* scandium iron carbide (ScFeC2) (space group P4/nmm): r²SCAN max. atomic moment 2.13 μ_B, magnetization 0.00 T, absolute value of the spin polarization at E_F 0.00 %, FM stabilisation energy against the most favourable competing order -72 meV per magnetic atom
* InZr2SiN5 (space group P2/c): r²SCAN V/N 12.4 Å³ per atom
* yttrium boride (Y5B) (space group I4/m): r²SCAN V/N 30.5 Å³ per atom
* intermetallic HfMnZn2 (space group Pmn2_1): r²SCAN net spin moment 0.71 Bohr magnetons per atom
* (BF3)(PF3) (space group P2_12_12_1): r²SCAN+rVV10 density 2.29 g/cm³, ΔE vs. competing phases 17 meV atom⁻¹, cohesion energy 4.66 eV/atom
* β-mercury(II) chromate: G0W0 from r²SCAN calculated difference between the direct and fundamental G0W0 band gaps without excitonic effects 0.00 eV
* Cs2NaBiBr6 (space group Fm-3m), (110) surface: r²SCAN (remark: may be polar) γ_surf 0.53 J/m^2
* spinel Dy2MgS4: PBEsol shear modulus of elasticity 23 GPa, Young's modulus (Y) 63 GPa
* ordered AuGa1.5Al0.5(221) (space group Pn-3m): r²SCAN γ_surf 0.92 J/m^2
* chromium iridium oxide (CrIr2O7) (space group Cmmm): r²SCAN+rVV10 (remark: the magnetic order is undecided) max. atomic moment 2.07 μ_B, magnetization 0.10 T, absolute value of the spin polarization at E_F 15 %, FM stabilisation energy against the most favourable competing order -3 meV per magnetic atom
* Ba3SeO6 (space group R-3): r²SCAN density 6.15 g/cm³, ΔE vs. competing phases 2 meV atom⁻¹, cohesion energy 4.79 eV/atom
* Sc2O3 (scandium sesquioxide) (space group Ibam), no spin: r²SCAN density 3.77 g/cm³, cohesion energy 7.08 eV/atom; vs expt.: Sc2O3 (Ia-3): cohesive energy 7.03 eV per atom (with the zero-point motion left in, extrapolated to 0 K, from enthalpies of formation and atomisation); Sc2O3 (cubic, Ia-3): density 3860 kg/m³, or 3.86 g/cm³
* intermetallic Sc5Pt2Bi (space group Cmcm): r²SCAN density 8.05 g/cm³, ΔE vs. competing phases 54 meV atom⁻¹, cohesion energy 5.17 eV/atom, electronic density of states at the Fermi level N(E_F) 0.86 per eV per atom
* BaY2O4 (barium yttrium oxide) (space group Fd-3m): r²SCAN calculated E_gap 3.89 eV
* yttrium zinc ruthenium oxide (Y2ZnRuO6) (space group Pbcm): r²SCAN density 5.97 g/cm³, ΔE vs. competing phases 52 meV atom⁻¹, cohesion energy 5.91 eV/atom
* Mg2TiO3 (space group P-3m1): r²SCAN+U V/N 9.7 Å³ per atom
* V3Cr5Ag2 (space group P4/nmm): r²SCAN density 7.57 g/cm³, ΔE vs. competing phases 40 meV atom⁻¹, cohesion energy 3.68 eV/atom, electronic density of states at the Fermi level N(E_F) 0.56 per eV per atom
* barium manganese oxide (BaMnO2) (space group C2/c): r²SCAN (remark: not an altermagnet) degree of spin polarisation of a current flowing in the best direction 0.00 %, maximum altermagnetic spin splitting 0.00 eV, average altermagnetic (AM) splitting of opposite-spin bands 0.000 eV
* LiBiCdGeTe4 (space group Pmmm): r²SCAN+rVV10 B_0 51 GPa
* lanthanum tantalum nitride (LaTa5N4) (space group P2/m): r²SCAN calculated E_gap 0.00 eV
* SrCd2O3 (space group Cmcm): r²SCAN V/N 16.8 Å³ per atom
* Tb4Fe2Ni2C4H (space group P4_2/mmc): r²SCAN (remark: 4f moments left out) max. atomic moment 1.79 μ_B, magnetization 0.07 T, absolute value of the spin polarization at E_F 11 %, FM stabilisation energy against the most favourable competing order -14 meV per magnetic atom
* BaCuO2 (barium cuprate) (space group Pnma): r²SCAN+U FM stabilisation energy against the most favourable competing order -3 meV per magnetic atom
* YNiO2 (space group C2/m): r²SCAN+U V/N 15.4 Å³ per atom